Calculated properties

r²SCAN50 run on AuAgCl₆ [P312, trigonal] (remark: doubtful) finished: calculated minimum direct band gap = 3.205 eV
HSE06+D3(BJ) run on HfSn₂Te₆ [C2/m, monoclinic], -1.5% uniaxial strain along [001] finished: calculated VBM–CBM gap = 0.00 eV
DFT-r2SCAN run on Hg₅S₂SeTe₂ [C2/m, monoclinic], on the lattice of Sn5S2SeTe2 finished: electronic density of states near the Fermi level (within about 0.2 eV) = 0.287 states/eV per atom
DFT-r2SCAN run on ordered Hg₀.₅Mg₀.₅S [R3m, rhombohedral] finished: CBM effective mass = 0.14 m0
DFT-HSE06 run on BeSc2SiN4 [I-42m] finished: C33 = 267.7 GPa, C44 = 51.56 GPa, polycrystalline Poisson's ratio ν (Hill average) = 0.357, vL (polycrystal) = 8.458 km s⁻¹, aggregate shear-wave velocity VS = 3.987 km s⁻¹, Debye temperature ΘD from the average sound velocity = 594.8 K
HLE17 run on BiTlF₆ [Fm-3m, cubic], +1.2% uniaxial strain along [001] (remark: doubtful) finished: orientationally averaged effective hole mass (harmonic average) = 0.925 m0
WC run on Cd₃PbTe₄ [P-43m, cubic] finished: formation energy per atom = -0.18 eV atom⁻¹
DFT-PBEsol run on CeSeF [P4/nmm, tetragonal], on the lattice of CeSF (remark: doubtful) finished: electronic density of states near the Fermi level (within about 0.2 eV) = 2.271 states/eV per atom
DFT-r2SCAN run on Al₃NiS₆ [R-3, rhombohedral], on the lattice of V3NiS6 finished: magnetic moment = 0.10 μ_B/atom
DFT-r2SCAN run on La₂NiZrO₆ [R-3, rhombohedral] (remark: not the ground state) finished: maximum atom-resolved spin moment = 1.680 μB
SevenNet-l3i5 (machine-learned potential) run on SnGaCl5 [Immm] (remark: without LO-TO splitting) finished: highest optical phonon frequency at Γ = 254 cm-1
DFT-r2SCAN run on 2H-CuAlO₂, +2.4% uniaxial strain along [11-20] finished: volume per atom = 10.1 Å³ per atom [measured: unstrained CuAlO2 (P63/mmc): volume 9.99 Å³/atom (diffraction)]
SevenNet-0 (machine-learned potential) run on MnFe₅CoGe [Cm, monoclinic] finished: ΔE vs. Pm order = -3.479 meV atom⁻¹
vdW-DF2 run on Ti₂NbCoSi₄ [Pmmm, orthorhombic] (remark: doubtful: it relaxed to a cell whose proportions differ from the given one's by over 8%) finished: electronic density of states near the Fermi level (within about 0.2 eV) = 0.864 states/eV per atom
DFT-PBEsol run on RuIrCo [P3m1, trigonal], at 12 GPa (remark: doubtful) finished: E_MCA (positive: easy axis, negative: easy plane) = 0.114 meV atom⁻¹, magneto-crystalline anisotropy energy (MAE) per volume (positive values favour an easy axis) = 1.492 MJ/m³
DFT-PBEsol run on CeRu₂As₂ [I4/mmm, tetragonal], +2% biaxial strain in the (001) plane finished: strain along the (001) plane normal = -1.753 %
rMGGAC run on AgAlO₂ [P6₃/mmc, hexagonal], +3.6% shear strain between [11-20] and [1-100] finished: CBM effective mass = 0.53 m0
DFT-r2SCAN run on Sc5Ag4Li [P4/mmm] finished: incompressibility = 68 GPa
r²SCAN+D4 run on AgSe₂O₅ [C2/c, monoclinic] (remark: doubtful: it includes the strain energy of another functional's geometry) finished: formation energy per atom = -0.69 eV atom⁻¹
MACE-MPA-0 (machine-learned potential) run on Re₁₃Fe₃ [Amm2, orthorhombic] finished: VRH shear modulus G = 111.7 GPa, VRH-averaged elastic modulus E = 295.6 GPa, polycrystalline Poisson's ratio ν (Hill average) = 0.323, vL (polycrystal) = 4.775 km s⁻¹, aggregate shear-wave velocity VS = 2.442 km s⁻¹, Debye temperature ΘD from the average sound velocity = 335.3 K
DFT-PBEsol run on PdCd [Pm-3m, cubic] finished: electronic density of states near the Fermi level (within about 0.2 eV) = 0.398 states/eV per atom
rVV10 run on C₁₂H₁₂P₂S₂ [P-1, triclinic], at 3 GPa finished: calculated minimum direct band gap = 1.624 eV
PBEsol+DMFT run on Fe₃Ni₅ [P4/mmm, tetragonal], at 6 GPa finished: maximum dynamically screened moment of a d shell in the paramagnetic state = 2.141 μB, largest instantaneous d-electron local moment = 2.536 μB
DFT-HSE06 run on LiSbSe₂ [R-3m, rhombohedral], on the lattice of InSbSe2 finished: calculated VBM–CBM gap = 1.13 eV